- perovskite-type RbNbO3 (Amm2): PET-MAD-S 1.6 (machine-learned potential) mean atomic volume 13.9 Å^3/atom [measured: volume 13.63 Å³/atom (300 K, diffraction)]
- GeSi9 (Cm), -2% uniaxial strain along [010]: GGA-PBEsol mean atomic volume 20.1 Å^3/atom
- rocksalt LiI: PET-OMAD-S (machine-learned potential) mean atomic volume 25.6 Å^3/atom [measured: volume 27.00 Å³/atom (diffraction)]
- InBP2 (P3m1): r²SCAN mean atomic volume 18.1 Å^3/atom
- Au: GGA-PBEsol mean atomic volume 17.0 Å^3/atom [measured: volume 16.88 Å³/atom (293 K, diffraction)]
- SbB7P8 (Pmm2): PBE+D3(BJ) mean atomic volume 16.0 Å^3/atom
- NbMoN2 (Pmm2): GGA-PBEsol mean atomic volume 10.4 Å^3/atom
- GaN (P63/mmc): PBE+D3(BJ) mean atomic volume 9.9 Å^3/atom [measured: GaN (P63mc): volume 11.52 Å³/atom (diffraction)]